First-principles data

r²SCAN gives F6Rb2Si (#225) a volume of 16.5 Å³/atom.
optB86b-vdW gives HfTaTe (#129) an energy of formation of -0.44 eV/atom.
self-consistent phonons (a learned potential corrected by r2SCAN, on DFT's structure as the potential relaxed it when warm) predicts that CsYO2 (P63/mmc) (temperature: 300) has a lowest static frequency in the superlattice at 300 K by SCPH in a potential corrected to r2SCAN of 23 cm⁻¹, a static frequency of the softest mode that doubles the cell at 300 K by SCPH in a potential corrected to r2SCAN of 23 cm⁻¹, a static frequency of the lowest optical mode at Γ at 300 K by SCPH in a potential corrected to r2SCAN of 43 cm⁻¹, an anharmonicity σ at 300 K by SCPH in a potential corrected to r2SCAN of 0.23, a volume at 300 K by SCPH in a potential corrected to r2SCAN of 18.73 Å³ per atom and a vibrational free energy at 300 K by SCPH in a potential corrected to r2SCAN of -0.1 meV per atom.
rev-vdW-DF2 gives CaN2Sr3Tl2 (#38) a volume of 25.1 Å³/atom.
HSE06 predicts that orthorhombic CKNS has a calculated band gap of 5.25 eV.
r²SCAN gives CdF6Sn (#148) an electronic permittivity of 2.20, a lowest optical vibration at Γ of 106 cm⁻¹ and a highest vibration at Γ, with the longitudinal shift of 630 cm⁻¹.
r²SCAN predicts that As2Cs2Sn (#72) (temperature: 300) has a lattice thermal conductivity in its best direction at 300 K by the Boltzmann equation in r2SCAN of 1.28 W/(m K), a mean lattice thermal conductivity with one isotope of each element at 300 K by the Boltzmann equation in r2SCAN of 0.69 W/(m K), a share of the heat-carrying phonons' scattering that is by four-phonon collisions at 300 K by the Boltzmann equation in r2SCAN of 14 % and a free path beyond which half of the heat is carried at 300 K by the Boltzmann equation in r2SCAN of 6.7 nm.
r2SCAN+D4 predicts that BrO5ScZr2 (#59) has a calculated least direct gap of 3.48 eV.
LDA gives B2CNp (#166) a depth of absorption at 30.4 nm by TDDFT of 20.0 nm, a depth of absorption at 58.4 nm by TDDFT of 9.6 nm, a reflectance at 30.4 nm by TDDFT of 2.11 % and a reflectance at 58.4 nm by TDDFT of 9.6 %.
r2SCAN+rVV10 gives InLi4NaO4 (#13) a calculated band gap of 3.61 eV.
r²SCAN gives B4C4CaTh (#83) a resistivity at 300 K of a square wire 8 nm wide in r2SCAN of 69.6 μΩ cm.
r2SCAN+rVV10, from the optical spectrum predicts that C2Si2Y3 (#65) has a plasma energy of the free electrons of 3.07 eV.
PBE predicts that NiPbSnSr (#63) has an energy of formation of -0.39 eV/atom.
r2SCAN, for the best-conducting or the mean polarisation gives AsNbS (#71) an energy of the lowest plasmon for the best-conducting or the mean polarisation of 20.44 eV.
r2SCAN+rVV10 gives LiSc3Zn8 (Pmmm) a net moment of 0.00 μB/atom.
r²SCAN predicts that Si5Te3Th6 (#166) has a volume of 26.7 Å³/atom.
r²SCAN predicts that CoH3Y (#221) has a net moment of 0.00 μB/atom.
r2SCAN with independent particles and G0W0's gap, at long wavelengths predicts that Na16PdO7 (Fm-3m) (gap: G0W0, wavelength: 589, thickness: 500) has a long-wave refractive index by independent particles of 1.91 and a long-wave birefringence by independent particles of 0.000.
r²SCAN predicts that CdP2Si (#33) has an electronic permittivity of 9.50, a lowest optical vibration at Γ of 59 cm⁻¹ and a highest vibration at Γ, with the longitudinal shift of 516 cm⁻¹.
r2SCAN+rVV10, from the Fermi surface gives La2Ge2I (P63/mmc) a mean plasma frequency of 3.23 eV.
PBEsol gives MgBeSi (P63/mmc) a net moment of 0.00 μB/atom.
r2SCAN+rVV10 gives Cs2NaBiCl6 (P-3m1) a density of 3.79 g/cm³, an energy above competing phases of 28 meV/atom and a cohesive energy of 3.22 eV/atom.
In the lab, BiCl3 (Pna21) shows a volume of 27.58 Å³/atom (diffraction). r2SCAN+rVV10 predicts that BiCl3 (Pnma) has a volume of 26.0 Å³/atom.
harmonic phonons (r2SCAN+U, with PBEsol+U's Born charges) gives Li3MoO4 (#7) a lowest optical phonon at Γ (negative if imaginary) by r2SCAN+U of 106 cm⁻¹, a highest phonon at Γ without the LO shift by r2SCAN+U of 844 cm⁻¹, a lowest phonon among the waves that double the cell (negative if imaginary) by r2SCAN+U of 73 cm⁻¹, a most imaginary phonon (negative, or 0 if there is none) by r2SCAN+U of 0 cm⁻¹, a top of the phonon spectrum by r2SCAN+U of 874 cm⁻¹ and a mean phonon frequency by r2SCAN+U of 375 cm⁻¹.